Calculated properties

| formula | space group | functional | result | experimental value |
|---|---|---|---|---|
| CuPt-ordered GaAlAs2 | R3m | AFQMC on cohesion (with the RPA's size correction) | cohesive energy by AFQMC 3.65 eV per atom; share of the cohesive energy that comes from correlation 44.2 % | - |
| ReMn2B | Cmcm | r²SCAN | largest atomic moment 2.56 μB; magnetisation 0.00 T; size of the spin polarisation at Fermi level 0.00 %; lead of parallel spins over the best other order -156 meV per magnetic atom | - |
| Na2La2PtO6 | C2 | r²SCAN | energy of formation -2.40 eV per atom | - |
| BaAl4O7(31-1) slab | C2/c | r²SCAN | ionization potential 6.54 eV | - |
| Ba3Ru2O9 | R-3c | r²SCAN | largest atomic moment 0.94 μB; magnetisation 0.23 T; size of the spin polarisation at Fermi level 100 %; lead of parallel spins over the best other order 9 meV per magnetic atom | - |
| MnFeAl | P63/mmc | r²SCAN | net moment 1.98 μB per atom | - |
| Ge2TeS | P21/m | r²SCAN+rVV10 | calculated band gap 0.64 eV | - |
| CaMn2Ge2 | I4/mmm | r²SCAN | largest atomic moment 3.68 μB; magnetisation 0.00 T; size of the spin polarisation at Fermi level 0.00 %; lead of parallel spins over the best other order -186.1 meV per magnetic atom | ordered moment 2.7 μB (for Mn, roughly, at 2 K, by neutron diffraction) |